Computed values

Task: estimate the PBE result for the lanthanum manganese silicide LaMnSi (P4/nmm).
Answer: density of states within about 0.4 eV of the Fermi level 0.819 states/eV per atom, spin polarisation near the Fermi level -46.34 % and largest spin moment on one atom 1.965 μB
Experiment gives it an ordered moment of 3.27 μB (powder, for Mn, 1.4 K, neutron diffraction).

Q: What does PBE give for a (010)-oriented slab of cobalt copper silicide CoCuSi$_2$ (ca. 11 Å thick, in the ordered crystal's own setting)?
A: The density of states within about 0.2 eV of the Fermi level is 0.508 states/eV per atom.

Q: What does PBE give for the intermetallic CoCuAl$_2$(110) surface (Cmme) (4.2 Å thick film)?
A: The mean distance to the nearest neighbour is 2.425 Å, the distance between the film's outermost nuclei is 2.344 Å and the shortest distance between two atoms is 2.421 Å.

Q: What does HSE06@PBE give for Cs replacing K (CsK) in rock-salt potassium chloride (1/16 substitution)?
A: The calculated widest gap near the Fermi level is 6.406 eV and the calculated gap between filled and empty levels is 6.406 eV.
In experiments on undoped KCl (Fm-3m), the band gap is 8.5 eV.